Calculated properties

formula, symmetry, case, theory, remark, result, measured
LaGa2, Fd-3m, -, HSE06 hybrid DFT, -, calculated band gap 0.00 eV, "LaGa2 (P6/mmm): band gap = 0 eV (a metal, no gap)"
CdHg6S7, R3m, -, PET-MAD-S 1.6 (machine-learned potential), without LO-TO splitting, top optical phonon 283 cm⁻¹, -
Na3WO3F3, R3, under uniaxial strain of +1.2% in the [0001] direction, AM05, -, volume 13.9 Å³ per atom, -
ordered Ca2Zn0.5Cd0.5As2, Cm, -, DFT (PBEsol), -, longitudinal speed of sound in a polycrystal 4.456 km/s; transverse speed of sound in a polycrystal 2.586 km/s; elastic Debye temperature 296.9 K, -
GaB3N4, P-43m, -, r2SCAN meta-GGA, -, energy of formation -0.81 eV per atom, -
Cd2SeTe, I-42d, -, MGGAC, -, calculated band gap 1.85 eV, -
ScCo2BSi, Fmm2, -, r2SCAN+rVV10, -, volume 11.5 Å³ per atom, -
Sr6PbO8, Fm-3m, -, mTASK, -, hole mass (harmonic mean over directions) 5.880 m_e, -
triiron aluminide, Fm-3m, +2% equibiaxial strain in (001), r2SCAN meta-GGA, -, density 6.731 g/cm³; mean distance to the nearest neighbour 2.500 Å; shortest distance from Fe to its first shell of neighbours 2.500 Å; longest distance from Fe to its first shell of neighbours 2.500 Å; strain normal to the (001) plane -4.875 %, "Fe3Al (DO3, Fm-3m): density = 6.72 g/cm³ (listed for Cr-containing Fe3Al (about 5% Cr, minor Mo, Nb, Zr, B))"
ordered GeS0.25Se0.5Te0.25, P4/mmm, -, DFT-LDA, doubtful: it includes the strain energy of another functional's geometry, energy of formation -0.18 eV per atom, -
NH4At, Imm2, +2% equibiaxial strain in (001), r2SCAN+D3(BJ), without LO-TO splitting, top optical phonon 3430 cm⁻¹, -
Ti2WAl3, R-3m, -, r2SCAN meta-GGA, -, energy of formation -0.28 eV per atom, -
tin dioxide, Pbca, -, r2SCAN meta-GGA, without LO-TO splitting, top optical phonon 766 cm⁻¹, "SnO2 (rutile (cassiterite), P42/mnm): highest zone-centre phonon = 773 cm⁻¹ (Raman)"
Zn2BC2, I4/mmm, -, HSE12, -, volume 10.7 Å³ per atom, -
Li3TaO4, C2/m, "+2% biaxial strain in the (001) plane, other dimensions held", DFT (PBEsol), without LO-TO splitting, top optical phonon 732 cm⁻¹, -
GeSi3, R-3m, -, GFN1-xTB (tight binding), -, volume 22.5 Å³ per atom, -